Computed values

When molybdenum (Mo) (at p = 2.5 GPa) is calculated with GGA-PBEsol, the volume per atom is 15.2 Å³ per atom. In the lab, Mo (Im-3m) at ambient pressure shows a volume of 15.58 Å³/atom (diffraction).
We ran PET-OMat-S (machine-learned potential) on wurtzite beryllium sulfide and found that its volume per atom is 14.5 Å³ per atom.